| compound | symmetry | method | volume [Å³ per atom] | expt. |
|---|---|---|---|---|
| HInSe2 | R3m | HSE06 | 25 | - |
| SnF<sub>2</sub> (tin difluoride) | C2/m | rVV10 | 16 | SnF2 (P212121): volume 18.11 Å³/atom (diffraction) |
| Ti<sub>3</sub>Mo<sub>2</sub>Pt | P4/mmm | PET-OMat-S (machine-learned potential) | 16 | - |
| K2TeI4 | I4/mmm | r2SCAN | 45 | - |